Crystal & Space group & Case & Method & Remark & Result & measured \\
\hline
YGa₃ & Pm-3m & - & PBE & - & bulk modulus K 67 GPa & - \\
ScAl3O6 & R-3 & - & PBEsol & - & formation energy per atom -3.2 eV/atom & - \\
Li₃Fe₃PtO₈ & R-3m & - & PBEsol & not the ground state; doubtful: two programs disagree under PBEsol & average DOS within approximately ±0.4 eV of the Fermi level 0.391 states/eV per atom & - \\
wurtzite HgSe & P63mc & - & PBEsol & without LO-TO splitting & highest phonon wavenumber at q = 0 (without LO–TO splitting) 176 cm^-1 & HgSe (F-43m): highest zone-centre phonon = 133 cm⁻¹ (90 K, Raman scattering) \\
SrAgSBr & P4/nmm & - & SevenNet-0 (machine-learned potential) & - & atomic volume 27 A^3/atom & - \\
BaSrSnTiO6 & Pmmm & - & LAK & doubtful & m_e* 3.28 m0 & - \\
MoNi & R-3m & - & PBEsol & - & D_calc 9.853 g/cm3; mean nearest-neighbor separation 2.640 angstrom; length of lattice vector a 2.640 angstrom; cell length c 12.96 angstrom; average distance from the Ni site to its 12 nearest neighbors 2.641 angstrom & - \\
SnSi₃Ge₄ & I2₁2₁2₁ & - & r2SCAN & - & atomic volume 23 A^3/atom & - \\
gray As & R-3m & +1.2% uniaxial strain along [1-100] & SevenNet-l3i5+D3(BJ) (machine-learned potential) & - & lowest optical phonon frequency at Γ (imaginary shown as negative) 162.6 cm^-1 & - \\
AlSe (aluminum monoselenide) & - & 2D form & HSE06@PBE & - & VBM depth below vacuum 5.5 eV & - \\
hcp silver & - & (11-20) plane strained biaxially by -1.5% & r2SCAN & - & average DOS within approximately ±0.2 eV of the Fermi level 0.272 states/eV per atom; Fermi velocity averaged over the Fermi surface 13.75 10⁵ m/s & - \\
PdNi3Ge4 & Pm & at 4.5 GPa & PBE & - & length of lattice vector a 5.459 angstrom; unit cell dimension b 3.483 angstrom; cell length c 5.903 angstrom; D_calc 8.479 g/cm3; mean nearest-neighbor separation 2.377 angstrom; min. Ni–1NN distance 2.313 angstrom & - \\
Ga4AlP2As3 & I-4m2 & - & PET-OMat-S (machine-learned potential) & - & formation energy per atom -0.4 eV/atom & - \\
TiPdSi2 & Pmn21 & -4.5% biaxial strain in the (001) plane & PET-OMat-S (machine-learned potential) & - & atomic volume 14 A^3/atom & - \\
WVS₂Se₂ & - & 2D form, constrained to the WMoS₂Se₂ lattice & PBE & doubtful & work function Φ 5.4 eV & - \\
Pb3HfSn2O9 & Cmmm & on the lattice of Pb3HfTi2O9 & r2SCAN & doubtful & m_e* 0.30 m0 & - \\